When spinel CdCr2S4 (Fd-3m) is calculated with DFT-PBEsol, the highest spin magnetic moment among all atomic sites is 2.878 μ_B. As measured, CdCr2S4 (Fd-3m) has an ordered moment of 3 μB (normal cubic spinel, single crystal, for Cr, 2 K, SQUID magnetometry).
We ran DFT (r2SCAN) on oxyvanite (trivanadium pentoxide) (pressure: 2.5 GPa) and found that its cell volume per atom is 10.0 Å³ per atom. In the lab, V3O5 (C2/c) at ambient pressure shows a volume of 10.17 Å³/atom (diffraction).
We ran hybrid DFT (HSE06) on CoPt2In3 (P-3m1) and found that its calculated band gap Eg is 0.00 eV.
When YNi4B (P6/mmm) (-0.5% equibiaxial strain in (0001)) is calculated with SCAN, the DOS near EF (about ±0.4 eV) is 0.568 states/eV per atom.
We ran SevenNet-0 (machine-learned potential) on Sc4Pd3 (R-3m) and found that its lowest ω_opt(Γ) (< 0 if imaginary) is 58.75 cm-1.
We ran SevenNet-0 (machine-learned potential) on TaW2Ga (Ama2) and found that its compression modulus is 275 GPa.
When ScInSe2 (R3m) is calculated with PET-OMAD-S (machine-learned potential), the compression modulus is 43 GPa.
When PbSnO2 (Pmmn) is calculated with hybrid DFT (HSE06), the calculated band gap Eg is 0.53 eV.
We ran rVV10 on C2H4P4 (Cc) and found that its lowest ω_opt(Γ) (< 0 if imaginary) is 24.48 cm-1.
We ran r2SCAN+SOC on TaPb2 (P6_222) and found that its DOS near EF (about ±0.2 eV) is 0.418 states/eV per atom.
When hcp cobalt metal (P6_3/mmc) (spin spiral with a rotation angle of 90°) is calculated with DFT-PBEsol, the total magnetic moment per atom is 0.00 Bohr magnetons per atom. When Co (hcp, P63/mmc) is measured, the saturation moment per atom is 1.715 μB (0 K).
When Ba4AsBr5 (Immm) is calculated with DD-r2SCANH, the calculated band gap Eg is 2.98 eV.
We ran hybrid DFT (HSE06) on ErMg2La (Fm-3m) (remark: doubtful) and found that its DOS near EF (about ±0.2 eV) is 0.786 states/eV per atom and its degree of spin polarisation around EF is -8.09 %.
When K4ThSe4 (C2/m) is calculated with DFT (r2SCAN), the E_f is -1.62 eV atom⁻¹.
We ran MACE-MPA-0 (machine-learned potential) on cadmium hafnate (CdHfO3) (R-3) (cell parameters taken from CaHfO3) and found that its compression modulus is 125 GPa.
When Cd3MnTe4 (R3m) (collinear AFM, moments changing sign from one (0001) plane to the next) is calculated with DFT-PBEsol, the total magnetic moment per atom is 0.00 Bohr magnetons per atom.
When Al2TiO5 (Pnnm) (+1% biaxial strain in the (010) plane) is calculated with rigid-ion Morse (force field), the cell volume per atom is 11.9 Å³ per atom.
We ran rMS-RPBEl on CaLaAg (I4mm) (cell parameters taken from CaLaZn) and found that its DOS near EF (about ±0.2 eV) is 1.272 states/eV per atom and its average electron speed at the Fermi level is 2.827 10⁵ m/s.
We ran hybrid DFT (HSE06) on Ag2ZnSiSe2Te2 (C2) and found that its electron band mass is 0.13 m0.
When Ba3SiO (Imma) is calculated with DFT (r2SCAN), the cell volume per atom is 30.8 Å³ per atom.
When Sr6SbP5 (P31m) (on the lattice of Ca6SbP5) is calculated with DFT-PBEsol (remark: doubtful: the gap is so narrow that the bands may be inverted), the directionally averaged hole effective mass (harmonic mean) is 0.475 m0.
We ran DFT (LDA) on alpha-MoB2 (P6/mmm) and found that its DOS near EF (about ±0.2 eV) is 0.486 states/eV per atom and its average electron speed at the Fermi level is 6.482 10⁵ m/s.
When U2Cu2In (P4/mbm) is calculated with MACE-MPA-0 (machine-learned potential) (remark: not the ground state; without LO-TO splitting), the highest-frequency Γ mode without LO–TO splitting is 209 cm-1.
We ran PBEsol+U on LaPt3Ge (P4mm) and found that its cell volume per atom is 18.9 Å³ per atom.
We ran SOGGA11 on Pt3ZnSb2 (Cmcm) (cell parameters taken from Pt3BiSb2) and found that its DOS near EF (about ±0.4 eV) is 0.414 states/eV per atom.
We ran DFT (r2SCAN) on Na2ZnSnSe4 (Fmm2) and found that its cell volume per atom is 24.1 Å³ per atom.
When tetrapotassium cadmium hexachloride (K4CdCl6) (R-3c) is calculated with hybrid DFT (HSE06), the lattice parameter along the a axis is 12.24 Å, the cell parameter along the c axis is 15.04 Å, the density is 2.458 g/cc, the average nearest-neighbor distance is 2.860 Å, the shortest bond length from Cd to its first coordination sphere is 2.655 Å and the longest Cd–neighbour distance in the first coordination sphere is 2.655 Å. Measurements on it find a = 12.105, c = 14.909 Å (K4CdCl6 type) and a density of 2.655 g/cm³ (single crystal, 293 K, flotation).
When PbAl2ZrO6 (R32) is calculated with QSGW, the calculated band gap Eg is 4.32 eV.
When C10H9N3 (P-1) is calculated with rVV10 (remark: doubtful), the directionally averaged hole effective mass (harmonic mean) is 4.532 m0.
When LiTaIrAl (F-43m) is calculated with MS2, the calculated band gap Eg is 0.44 eV.
We ran SevenNet-0 (machine-learned potential) on BaPdAuGa (R3m) and found that its cell volume per atom is 25.3 Å³ per atom.
When HfWSe4 (P2/m) (+0.75% biaxial strain in the (001) plane) is calculated with TASK, the DOS near EF (about ±0.2 eV) is 0.518 states/eV per atom.